formula	symmetry	system	theory	remark	result	lab value
orthorhombic Zn2ZrO4	Pbam, #55	-	rigid-ion Morse (force field)	without LO-TO splitting	highest phonon wavenumber at q = 0 (without LO–TO splitting) 818 cm⁻¹	-
rhombohedral Sr2SBr2	R-3m, #166	-	r2SCAN+D3(BJ)	-	effective mass of electrons 0.75 m_e	-
La2CN2O2	P-3m1	-	PET-MAD-S 1.6 (machine-learned potential)	-	lowest Γ-point phonon frequency excluding acoustic modes (imaginary reported as negative) 82.05 cm⁻¹; mean κ_lat (T = 300 K) 5.671 W/m-K; lattice thermal conductivity perpendicular to the c axis at 300 K 6.844 W/m-K; κL,c(300 K) 3.327 W/m-K; isotropic average of the lattice thermal conductivity tensor at 300 K in the absence of isotopic disorder 5.672 W/m-K	-
BaSrPd2Si2Ge4	Amm2	-	TPSS	-	density of states within about 0.4 eV of the Fermi energy 0.353 states/eV per atom	-
kesterite Ag2ZnSiS4	-	+0.8% uniaxial strain along [110]	HISS	without LO-TO splitting	highest phonon wavenumber at q = 0 (without LO–TO splitting) 524 cm⁻¹	-
orthorhombic Hf2WN3	Immm, #71	-	DFT-PBEsol	-	ΔHf -1.26 eV atom⁻¹	-
orthorhombic ReIr5	Cmmm, #65	-1.5% biaxial strain in the (001) plane	HSEsol	-	calculated energy band gap 0.00 eV	-
rhombohedral Mg4SSe2Te	R3m, #160	-	HISS+SOC	-	calculated energy band gap 2.42 eV	-
orthorhombic NaLi2VS2Se2	Cmm2, #35	-	PBEsol+DMFT	-	largest paramagnetic-state d-shell local moment at long times 0.066 μ_B; largest instantaneous d-shell magnetic moment 1.702 μ_B	-
monoclinic SrCaI4	P2/m, #10	-1% biaxial strain in the (100) plane	HISS+SOC	-	calculated energy band gap 4.75 eV	-
LiYPtSn	F-43m	-	rMS-RPBEl	-	ΔHf -0.96 eV atom⁻¹	-
rhombohedral Na2ScO6Cl	R-3, #148	-	SOGGA	-	elastic stiffness coefficient c13 82.14 GPa; elastic stiffness coefficient c33 236.5 GPa; elastic stiffness coefficient c44 77.64 GPa; Voigt-Reuss-Hill Poisson ratio ν_VRH 0.261; polycrystalline longitudinal sound velocity 8.187 km/s; polycrystalline transverse sound velocity 4.658 km/s	-
trigonal BaSi2	-	at 4 GPa	OFR2	-	mean magnitude of the group velocity on the Fermi surface 5.627 10⁵ m/s	-
rhombohedral Ge3Si6C	R3m, #160	-	DFT-PBEsol	-	lowest Γ-point phonon frequency excluding acoustic modes (imaginary reported as negative) 60.72 cm⁻¹	-
trigonal Sn4Ge7Pb	P3m1, #156	-	DFT-HSE06	-	ΔHf 0.14 eV atom⁻¹	-
ceria (CeO2)	-	-1.5% uniaxial strain along [001]	SOGGA	-	calculated direct band gap 2.085 eV	unstrained CeO2 (cubic fluorite, Fm-3m): smallest direct gap = 3.27 eV (powder, UV-vis absorption)
rutile GeO2	P4_2/mnm, #136	-	SG4	-	cell volume per atom 9.4 A^3/atom	volume = 9.20 Å³/atom (diffraction)
tetragonal W2TaAl	P4_2/mmc, #131	-	DFT-PBEsol	-	elastic stiffness coefficient c44 106.8 GPa; Voigt-Reuss-Hill Poisson ratio ν_VRH 0.268; polycrystalline longitudinal sound velocity 5.254 km/s; polycrystalline transverse sound velocity 2.957 km/s; elastic-constant Debye temperature TD 390.8 K	-
tetragonal B2NAs	P-4m2, #115	-1.6% uniaxial strain along [001]	CAM-B3LYP	-	calculated direct band gap 3.838 eV	-
orthorhombic ZrMo3CN3	Amm2, #38	-	rSCAN	-	density of states within about 0.2 eV of the Fermi energy 0.504 states/eV per atom	-
2H-AuAlO2	-	-	DFT-PBEsol	-	cell volume per atom 11.1 A^3/atom	-
rhombohedral NaIrSe2	R-3m, #166	-	DFT-PBEsol	-	elastic stiffness coefficient c13 36.60 GPa; elastic stiffness coefficient c33 58.24 GPa; elastic stiffness coefficient c44 21.09 GPa; Voigt-Reuss-Hill Poisson ratio ν_VRH 0.287; polycrystalline longitudinal sound velocity 3.614 km/s; polycrystalline transverse sound velocity 1.974 km/s	-
rhombohedral ZnCd4S2Se3	R3m, #160	-	DFT-r2SCAN	doubtful	static dielectric constant 10.1	-
orthorhombic RhPt2Zn	Cmmm, #65	-1.5% biaxial strain in the (001) plane	DFT-HSE06	-	density of states within about 0.2 eV of the Fermi energy 0.569 states/eV per atom; mean magnitude of the group velocity on the Fermi surface 6.231 10⁵ m/s; average of the two in-plane principal stresses (tension taken as positive) -5.789 GPa	-
cubic inverse perovskite Ca3SiO	-	-	SCAN0	-	calculated energy band gap 1.16 eV	Ca3SiO (Pnma): band gap = 0.87 eV (powder, diffuse reflectance)
hexagonal Zr3PtAl3Si2	P-62m, #189	-	DFT-HSE06	-	ΔHf -0.89 eV atom⁻¹	-
Na4AuCl3	Pm-3m	-	DFT (LDA)	-	calculated direct band gap 3.323 eV	-
trigonal Ta2Nb2CN	P3m1, #156	-	DFT-PBEsol	-	density of states within about 0.2 eV of the Fermi energy 0.379 states/eV per atom	-
tetragonal Zr7Mo	P4/mmm, #123	-	DFT (LDA)	-	cell volume per atom 20.3 A^3/atom	-
WAlO4	Cmmm	-	SCAN	-	density of states within about 0.2 eV of the Fermi energy 0.145 states/eV per atom	-
orthorhombic Cd2GaPN4	Pmn2_1, #31	-	DFT-PBEsol	doubtful	static dielectric constant 11.8	-
rhombohedral Ba2GeAl	R3m, #160	-	DFT-PBEsol	-	cell volume per atom 37.0 A^3/atom	-